Computed values

Q: What does DFT (PBEsol) give for UTcC2 (Pnma)?
A: The cell volume per atom is 11.8 Å³/atom.

Q: What does B1WC give for Cs2Cu2SnTe4 (C222)?
A: The computed minimum vertical band gap is 0.867 eV.

Task: estimate the DFT-LDA result for SiSSe (Pm).
Answer: cell volume per atom 21.7 Å³/atom

Task: estimate the SevenNet-0 (machine-learned potential) result for Ru2CoNiAl4 (Immm).
Answer: G_H 47.48 GPa, VRH Young's modulus 130.7 GPa, ω_max(Γ) of the simulation cell 348.1 cm-1, energy relative to the P4/mmm ordering with 100% unlike pairs 0.193 meV atom⁻¹, isotropic Poisson ratio (VRH) 0.376 and isotropic aggregate V_P 5.871 km/s

Task: estimate the DFT (PBEsol) result for MgGa2SiN4 (Pmm2).
Answer: cell volume per atom 11.1 Å³/atom

Task: estimate the SCAN result for 1T-PtSe2 (P-3m1).
Answer: computed bandgap energy 0.00 eV
When PtSe2 (1T, P-3m1) is measured, the band gap is 0.62 eV (film, bilayer, scanning tunneling spectroscopy).

Task: estimate the TM result for V3As2 (P4/m).
Answer: computed bandgap energy 0.00 eV

Q: What does r2SCAN+D3(BJ) give for LiCoCl3 (Cmc21) (AFM stacking of FM (001) layers)?
A: The net spin moment is 0.00 Bohr magnetons per atom.

Q: What does PBEsol+SOC give for VNbFe4 (F-43m) (remark: doubtful)?
A: The computed bandgap energy is 0.00 eV.

Q: What does rev-vdW-DF2 give for H6SeSBr2 (R3m) ((0001) plane strained biaxially by -0.5%) (remark: doubtful)?
A: The orientationally averaged effective hole mass (harmonic average) is 0.761 m_0.

Q: What does r2SCAN+rVV10 give for Fe2Pt3Co7 (C2/m)?
A: The electronic DOS in a window of about ±0.4 eV centered on the Fermi energy is 0.714 states/eV per atom, the spin polarisation near the Fermi level is -64.24 % and the maximum local spin moment is 3.173 μB.

Q: What does r2SCAN+SOC give for V7Rh (Im-3m)?
A: The electronic DOS in a window of about ±0.2 eV centered on the Fermi energy is 1.204 states/eV per atom.

Task: estimate the DFT (PBEsol) result for Fe2PtAlC (P4/mmm).
Answer: crystallographic density D_x 9.919 g/cm3, mean NN distance 2.067 angstrom, unit-cell parameter a 3.752 angstrom, c 4.112 angstrom and average distance from the Pt site to its 2 nearest neighbors 2.056 angstrom

Q: What does rVV10 give for C14H14PtO16 (P-1)?
A: The lowest zone-center optical phonon frequency (negative if imaginary) is 48.09 cm-1.

Q: What does DFT (PBEsol) give for Pd3Ni13 (P-6m2) (at 2.5 GPa)?
A: The cell volume per atom is 11.1 Å³/atom.

Q: What does HSE06 hybrid DFT give for FrK2NbO4 (I-42m)?
A: The computed bandgap energy is 5.08 eV.

Q: What does M05 give for wurtzite CdO (initialized in the wurtzite phase)?
A: The computed bandgap energy is 2.33 eV.
As measured, CdO (Fm-3m) has an optical gap of 2.3 eV.

Task: estimate the r2SCAN meta-GGA result for HfTiNi2Si2 (R3m).
Answer: cell volume per atom 15.0 Å³/atom

Task: estimate the DFT (PBEsol) result for Cu2GeS3 (Imm2) ((001) plane strained biaxially by +1%).
Answer: cell volume per atom 18.2 Å³/atom

Q: What does DFT (PBEsol) give for RhNi3Al4 (P4/mmm)?
A: The electronic DOS in a window of about ±0.2 eV centered on the Fermi energy is 0.512 states/eV per atom, the G_H is 73.92 GPa, the VRH Young's modulus is 195.3 GPa, the elastic stiffness c11 is 221.7 GPa, the elastic stiffness c12 is 165.3 GPa and the elastic stiffness c13 is 156.0 GPa.

Q: What does OFR2 give for Mg2Al (P21/m)?
A: The electronic DOS in a window of about ±0.2 eV centered on the Fermi energy is 0.437 states/eV per atom and the E − E(C2/c) is 11.09 meV atom⁻¹.

Task: estimate the HSEsol result for Mg2ZnAl (Amm2).
Answer: computed bandgap energy 0.00 eV

Task: estimate the DFT (PBEsol) result for ScAgCu4 (F-43m).
Answer: crystallographic density D_x 8.283 g/cm3, mean NN distance 2.570 angstrom, unit-cell parameter a 6.885 angstrom and average distance from the Sc site to its 16 nearest neighbors 2.887 angstrom

Q: What does r2SCAN meta-GGA give for CrPt6Au (P4/mmm) (AFM stacking of FM (110) layers)?
A: The net spin moment is 0.00 Bohr magnetons per atom.

Q: What does DFT (PBEsol) give for AgAu2InSb2 (P-4m2)?
A: The formation energy is -0.05 eV atom⁻¹.

Task: estimate the r2SCAN meta-GGA result for Sr2Pd2Ag (C2/c).
Answer: electronic DOS in a window of about ±0.2 eV centered on the Fermi energy 0.306 states/eV per atom, G_H 21.00 GPa, VRH Young's modulus 55.85 GPa, isotropic Poisson ratio (VRH) 0.330, isotropic aggregate V_P 3.500 km/s and v_t (polycrystal) 1.763 km/s

Q: What does vdW-DF-cx give for Hf2CAs (P63/mmc)?
A: The formation energy is -1.06 eV atom⁻¹.

Task: estimate the DFT (PBEsol) result for Ag7Ni2 (I4/mmm) (started as Immm).
Answer: formation energy 0.07 eV atom⁻¹

Q: What does rVV10 give for Heusler Co2MnGa?
A: The net spin moment is 1.02 Bohr magnetons per atom.
In the lab, it shows a saturation moment per atom of 1.012 μB (L21 full Heusler (Cu2MnAl type), magnetometry).

Q: What does r2SCAN meta-GGA give for BaScCuSe3 (Cmcm) (-3% strain applied along the [100] axis)?
A: The computed bandgap energy is 0.74 eV.

Task: estimate the HSE06 hybrid DFT result for higher manganese silicide Mn4Si7 (+1.6% strain along the [001] axis, no transverse cell relaxation) (remark: doubtful).
Answer: orientationally averaged effective hole mass (harmonic average) 1.833 m_0

Q: What does DD-RSH-CAM give for Cd2AlIn3Se8 (R-3m)?
A: The computed minimum vertical band gap is 1.602 eV.